DFT-PBEsol gives Hf₂Rh₆C (hafnium rhodium carbide) in Fm3̄m a cell volume per atom of 13.8 A^3/atom.
DFT-PBEsol gives the Fe-Co-Pt-Ni compound Fe₃CoPtNi₇ in Pmmm a cell volume per atom of 11.1 A^3/atom.
DFT-PBEsol predicts that VFeGaC (vanadium iron gallium carbide) in P3̄m1 (remark: without LO-TO splitting) has a top zone-centre optical mode of 736 1/cm.
DFT-r2SCAN gives HfTiSi₂O₈ in P3 (fixed HfGeSi₂O₈ cell) a mean NN distance of 1.653 Å and an average distance from the Ti site to its 4 nearest neighbors of 1.798 Å.
MACE-MPA-0 (machine-learned potential) predicts that CdS (cadmium sulfide) in P3m1 has a formation energy per atom of -0.65 eV atom⁻¹. As measured, CdS (greenockite, P63mc) has a formation enthalpy of -161.9 kJ/mol (298.15 K).
DFT-HSE06 predicts that Al₂STe₂ in Imm2 has a cell volume per atom of 29.7 A^3/atom.
HISS+SOC gives C₁₂H₁₂S₄ in C2/m (pressurized to 4.5 GPa) a theoretical lowest direct bandgap of 3.324 eV and a hole effective mass (harmonic mean over directions) of 1.578 m₀.
DFT-r2SCAN gives In₃S₄ (indium sulfide) in C2/m a length of lattice vector a of 14.04 Å, a b of 3.833 Å, a c-axis lattice parameter of 6.550 Å, a mass density of 4.844 g/cc, a mean NN distance of 2.599 Å and a β (conventional cell) of 113.2 deg.
DFT-r2SCAN gives the Au-Cu compound Au₂Cu in Cmcm (+1% (001) biaxial strain) a theoretical energy band gap of 0.00 eV.
DFT-r2SCAN predicts that Zr2C in P-3m1 has a B0 of 125 GPa.
AM05 predicts that MgLuPd4In2 in R-3m has an average DOS within approximately ±0.2 eV of the Fermi level of 0.367 states/eV per atom.
DFT (LDA) predicts that the Sc-Cu-Co compound ScCu₂Co in P4/mmm (fixed ScIr₂Co cell) has an average DOS within approximately ±0.2 eV of the Fermi level of 0.328 states/eV per atom, an avg. Fermi velocity vF of 3.817 10⁵ m/s and a maximum spin magnetic moment on a single atom of 0.000 μ_B.
DFT-r2SCAN gives AlB₃N₄ in Amm2 a theoretical energy band gap of 5.31 eV.
DFT-HSE06 predicts that Sn3Pb in I-42d has a formation energy per atom of 0.12 eV atom⁻¹.
DFT-HSE06 gives Hg₂Cd₃Se₄Te in Imm2 (-2% (100) biaxial strain) a theoretical lowest direct bandgap of 0.534 eV.
DFT-HSE06 predicts that chalcopyrite AgGaS2 in I-42d (+1.6% biaxial strain in the (110) plane, other dimensions held) has a theoretical energy band gap of 2.18 eV. Experiment gives unstrained AgGaS2 (I-42d) a band gap of 2.75 eV (298 K).
DFT-PBEsol predicts that CO2 in Pa-3 (at 2 GPa) has a theoretical lowest direct bandgap of 6.952 eV.
DFT-PBEsol predicts that MgZn2Hg2Te5 in Cm has a hole effective mass (harmonic mean over directions) of 0.128 m₀.
DFT-PBEsol predicts that the Ca-Hg-Pb compound Ca₄HgPb₂ in R3̄m has a B0 of 34 GPa.
mBJ gives CO in Pnma a theoretical energy band gap of 8.33 eV.
DFT (LDA) gives CaPbTi₂O₆ (calcium lead titanium oxide) in P4mm a theoretical energy band gap of 1.99 eV.
DFT-PBEsol gives Hf₃ZrPd₄Ge₄ (hafnium zirconium palladium germanide) in Cm (-0.5% axial strain in the [100] direction) an average DOS within approximately ±0.4 eV of the Fermi level of 0.271 states/eV per atom, an E_strained − E_unstrained of 0.237 meV atom⁻¹ and a stress along the uniaxial loading direction (positive for tension) of -0.852 GPa.
DFT-PBEsol gives Ta₂TiO₆ (tantalum titanium oxide) in Cm an average DOS within approximately ±0.4 eV of the Fermi level of 0.318 states/eV per atom and an E − E(C2/m order, 67% unlike pairs) of -9.218 meV atom⁻¹.
PET-MAD-S 1.6 (machine-learned potential) predicts that gamma''-NbNi₃ in I4/mmm (-1.5% (001) biaxial strain) has an E_strained − E_unstrained of 5.818 meV atom⁻¹ and an avg. in-plane stress (+ = tension) of -5.237 GPa.
PBEsol+SOC predicts that the Fe-Pt-Ni compound FePt₆Ni in P4/mmm (+2% (001) biaxial strain) has a theoretical energy band gap of 0.00 eV.
HSE03 gives MgSc4Ir2 in R-3m a theoretical energy band gap of 0.00 eV.
DFT-PBEsol predicts that Fe₅Si (iron silicide) in P4/mmm (remark: doubtful: it relaxed to a cell whose proportions differ from the given one's by over 8%) has an elastic tensor component C13 of 175.1 GPa, an elastic tensor component C33 of 328.8 GPa, an elastic tensor component C44 of 145.2 GPa, a maximum spin magnetic moment on a single atom of 2.376 μ_B and a Poisson's ratio (Hill) of 0.290.
AM05 gives the Ti-Pt-Pb compound TiPtPb in F4̄3m (fixed HfPtPb cell) a GH of 37.59 GPa, a Hill Young's modulus EH of 99.82 GPa, an elastic tensor component C11 of 146.0 GPa, an elastic tensor component C12 of 71.89 GPa and an elastic tensor component C44 of 37.94 GPa.
WC predicts that MgCdHg₂S₄ (magnesium cadmium mercury sulfide) in R3m (remark: doubtful: it includes the strain energy of another functional's geometry) has a formation energy per atom of -0.60 eV atom⁻¹.
DFT-HSE06 gives TaNO in C2/m (-1.6% biaxial strain in the (100) plane) a cell volume per atom of 13.2 A^3/atom. In the lab, unstrained TaNO (C2/m) shows a volume of 13.51 Å³/atom (diffraction).
DFT-PBEsol gives the V-Re compound V₂Re₇ in P3̄m1 a formation energy per atom of -0.02 eV atom⁻¹.
LAK predicts that SnGeSi₂O₈ in Pm (fixed TiGeSi₂O₈ cell) has a hole effective mass (harmonic mean over directions) of 1.370 m₀.